First-principles data

ordered YSc₁.₅Ga₀.₅N₃ in C2/m; PBE; V/N 12.4 Å^3/atom
ordered AuIn₀.₅Ga₀.₅O₂ in C2/m, -1% strain applied along the [001] axis; PET-MAD-S 1.6 (machine-learned potential); V/N 13.3 Å^3/atom
PbSi₅Ge₅C in Cm; GFN1-xTB (tight binding); V/N 21.9 Å^3/atom
Li₂PbIn in Pmmm, ordered P4/mmm structure with 33% unlike-atom pairs; PBE; V/N 21.3 Å^3/atom
Ge8S2Se3Te3 in Pmm2; SevenNet-0 (machine-learned potential); V/N 25.2 Å^3/atom
Co₂PdNi₄ in R3̄m, +2.4% (0001) biaxial strain; PET-OMat-S (machine-learned potential); V/N 12.0 Å^3/atom
Hg₃S₂Se in P3m1, at 4 GPa; MACE-MPA-0 (machine-learned potential); V/N 26.4 Å^3/atom
NaInO2 in R-3m, -2% uniaxial strain along [11-20]; PBEsol; V/N 12.3 Å^3/atom
AsVO₄ in Cmcm; PBE; V/N 12.1 Å^3/atom
CuAu-ordered GaSb₀.₅As₀.₅; PBEsol; V/N 26.2 Å^3/atom
ordered In₀.₅Al₀.₅Sb₀.₅As₀.₅ in Pmm2; PBE; V/N 29.7 Å^3/atom
tetragonal perovskite potassium metaniobate; CHGNet 0.3.0+D3(BJ) (machine-learned potential); V/N 13.3 Å^3/atom [experimental value: volume = 12.98 Å³/atom (diffraction)]
ordered Cd₀.₅Zn₀.₅Se in P3m1, -0.5% (0001) biaxial strain; WC; V/N 25.5 Å^3/atom
ordered ZnS₀.₆₂₅Se₀.₃₇₅ in P3m1, -2% strain applied along the [11̄00] axis; PBEsol; V/N 20.2 Å^3/atom
AgW₂O₆ in Fm3̄m; PBEsol; V/N 12.7 Å^3/atom
SnO2 in C2221; PET-OMAD-S (machine-learned potential); V/N 22.3 Å^3/atom [experimental value: SnO2 (P42/mnm): volume = 11.91 Å³/atom (diffraction)]
ordered In₀.₇₅Ga₀.₂₅Sb in P3m1, +4.5% (0001) biaxial strain; PET-MAD-S 1.6 (machine-learned potential); V/N 35.8 Å^3/atom
Rb₄PtPdF₁₂ in R3̄m, -2.4% (0001) biaxial strain; rev-vdW-DF2; V/N 17.0 Å^3/atom
Li₂AgSn in F4̄3m, at 5 GPa; PBEsol; V/N 15.8 Å^3/atom [experimental value: Li2AgSn (F-43m) at ambient pressure: volume = 17.58 Å³/atom (diffraction)]
YLaSiGeO₇ in P1, +3.6% (010) biaxial strain; PBEsol; V/N 14.6 Å^3/atom
B20 ruthenium monosilicide; PET-OMat-S (machine-learned potential); V/N 13.3 Å^3/atom
HfZr5Au2Ag in Fmm2, +1.5% biaxial strain in the (001) plane; MACE-MPA-0 (machine-learned potential); V/N 21.2 Å^3/atom
Zn₅Si in R32; PET-OMat-S (machine-learned potential); V/N 16.0 Å^3/atom
Fe₆CoPdNi₂ in P4mm, -3% strain applied along the [100] axis; PBEsol; V/N 11.4 Å^3/atom